DFT results

Compound & Space group & System & Functional & Remark & Result & lab value \\
\hline
ThCr2Si2-type BaPd2As2 & I4/mmm & - & GGA-PBE & - & cell volume per atom 21.8 Å³/atom & - \\
In2TeS & Fmmm & +1.6% uniaxial strain along [001] & GGA-PBEsol & - & cell volume per atom 28.1 Å³/atom & - \\
In3AlN4 & Pm & -2% uniaxial strain along [100] & mBJ & - & reciprocal of the direction-averaged inverse hole effective mass 0.505 m0 & - \\
AlGa$_2$InO$_8$Zn$_2$ & No. 6 & uniaxial strain ∥ [100]: -1% & GGA-PBEsol & - & strain energy per atom 0.642 meV atom⁻¹; uniaxial stress (tension positive) -1.734 GPa & - \\
Sn$_4$SSe$_2$Te & Pmm2, #25 & +2% isotropic strain within the (001) plane & PET-MAD-S 1.6 (machine-learned potential) & - & cell volume per atom 29.6 Å³/atom & - \\
MgGeN$_2$ (magnesium germanium nitride) & R$\bar{3}$m, #166 & ε_[0001] = -1.6%, uniaxial & GGA-PBE & - & calculated E$_g$ 2.28 eV & MgGeN2 (Pna21): band gap 4.28 eV (film, optical transmittance) \\
HfTiGe$_2$Si$_2$ & C2, #5 & - & MACE-MPA-0 (machine-learned potential) & - & cell volume per atom 16.0 Å³/atom & - \\
Ag$_2$GaAlO$_4$ & P2/m, #10 & under 7.5 GPa pressure & GGA-PBE & - & calculated smallest valence-to-conduction band gap at the same k-point 1.155 eV & - \\
SiSbAsO7 & P63 & - & PET-MAD-S 1.6 (machine-learned potential) & - & cell volume per atom 13.8 Å³/atom & - \\
HfVS$_4$ & P2$_1$/c, #14 & - & GGA-PBE & doubtful: it includes the strain energy of another functional's geometry & ΔH$_f$ -1.10 eV per atom & - \\
HfWO$_4$ & P4/mmm, #123 & +1% isotropic strain within the (110) plane & GGA-PBEsol & - & lattice parameter a 3.539 angstrom; lattice constant c 4.905 angstrom; mass density 11.52 g cm⁻³; ⟨d$_{NN}$⟩ 2.135 angstrom; shortest W–neighbor distance in the first coordination shell 2.126 angstrom; longest W–X distance (X = first-shell neighbor) 2.126 angstrom & - \\
HfSi$_5$N$_8$ & Pm, #6 & cell parameters taken from GeSi$_5$N$_8$ & GLLB-SC & - & calculated smallest valence-to-conduction band gap at the same k-point 5.406 eV & - \\
CO$_2$ (carbon dioxide) & C2/c, #15 & - & PET-OMat-S (machine-learned potential) & - & cell volume per atom 7.2 Å³/atom & CO2 (Pa-3): volume 14.82 Å³/atom (150 K, diffraction) \\
ZrTi$_2$MoSi$_8$ & C222, #21 & - & GGA-PBE & - & cell volume per atom 14.6 Å³/atom & - \\
LaAlInN$_3$ & P3m1, #156 & - & GGA-PBEsol & - & CBM effective mass 0.46 m0 & - \\
MgSeO$_4$ (magnesium selenate) & Cmcm, #63 & - & GGA-PBE & - & lattice parameter a 5.500 angstrom; cell length b 8.342 angstrom; lattice constant c 6.675 angstrom; mass density 3.628 g cm⁻³; ⟨d$_{NN}$⟩ 1.729 angstrom; shortest Mg–neighbor distance in the first coordination shell 2.043 angstrom & - \\
Li$_2$PdAl & F$\bar{4}$3m, #216 & cell parameters taken from Li$_2$AgAl & r²SCAN & without LO-TO splitting & highest phonon wavenumber at q = 0 (without LO–TO splitting) 384 cm^-1 & - \\
YCoPb$_5$ & P4/mmm, #123 & - & GGA-PBE & - & cell volume per atom 26.9 Å³/atom & - \\
InGaAlAs$_3$ & Fdd2, #43 & - & PET-OMAD-S (machine-learned potential) & - & K$_0$ 60 GPa & - \\
Bi2MnFeO6 & P4/mmm & - & CHGNet 0.3.0 (machine-learned potential) & - & cell volume per atom 12.1 Å³/atom & - \\
Al2CuSn & P4mm & - & PET-MAD-S 1.6 (machine-learned potential) & - & ΔH$_f$ 0.12 eV per atom & - \\
B4PN3 & P-43m & - & GFN1-xTB (tight binding) & - & cell volume per atom 7.4 Å³/atom & - \\
Mn$_6$FeNi$_7$ & P4/mmm, #123 & - & GGA-PBE & - & magnetic moment per atom 2.14 μB per atom & - \\
AgCdVO$_4$ & Pnma, #62 & -3.6% axial strain along [001] at fixed cross-section & PBE+U & - & CBM effective mass 0.93 m0 & - \\
beta-indium monoselenide & - & under 1.5 GPa pressure & PBE+D4 & - & cell volume per atom 28.4 Å³/atom & - \\
NbW & Cmmm, #65 & cell parameters taken from VW & r²SCAN & - & density of electronic states g(E) within roughly 0.2 eV on either side of the Fermi level 0.460 states/eV per atom; average electron speed at the Fermi level 9.741 10⁵ m/s & - \\
Nb$_5$N$_6$ & P6$_3$/mcm, #193 & +1% isotropic strain within the (11$\bar{2}$0) plane & GGA-PBE & doubtful & density of electronic states g(E) within roughly 0.4 eV on either side of the Fermi level 0.292 states/eV per atom & - \\
TiSiC$_2$ & P6$_3$mc, #186 & - & PET-OMat-S (machine-learned potential) & - & shear modulus (VRH average) 75.07 GPa; VRH-averaged elastic modulus E 196.8 GPa; C$_{11}$ 317.4 GPa; C$_{12}$ 109.2 GPa; C$_{13}$ 90.06 GPa; C$_{33}$ 344.0 GPa & - \\
rock-salt tin selenide & Fm$\bar{3}$m, #225 & - & PET-OMat-S (machine-learned potential) & - & cell volume per atom 27.8 Å³/atom & volume 27.27 Å³/atom (diffraction) \\
Si3Sb4 & Fd-3m & - & GGA-PBE & - & energy per atom referenced to the P63/m structure -9.83 meV atom⁻¹ & - \\
Ti2MoReSeS7 & - & sheet & GGA-PBEsol & - & calculated E$_g$ 0.00 eV & - \\
YCdSn2 & Amm2 & - & PET-MAD-S 1.6 (machine-learned potential) & without LO-TO splitting & highest phonon wavenumber at q = 0 (without LO–TO splitting) 183 cm^-1 & - \\